Calculated properties

crystal & symmetry & case & theory & photon energy of the ²E_g → ⁴A_2g line of tetravalent manganese [eV] \\
\hline
jadeite (NaAlSi2O6) & - & - & a hybrid's calculation of manganese's light (HSE06 ΔSCF on r2SCAN+U's structure, scaled to measurement) & 1.81 \\
Cd2Nb2O7 & Fd-3m & ion: Mn4+ & a hybrid's calculation of manganese's light (HSE06 ΔSCF on r2SCAN+U's structure, scaled to measurement) & 1.77 \\
KTa(BO3)2 & R-3 & - & a hybrid's calculation of manganese's light (HSE06 ΔSCF on r2SCAN+U's structure, scaled to measurement) & 1.81 \\
LaZrTaO6 & P312 & - & a hybrid's calculation of manganese's light (HSE06 ΔSCF on r2SCAN+U's structure, scaled to measurement) & 1.86 \\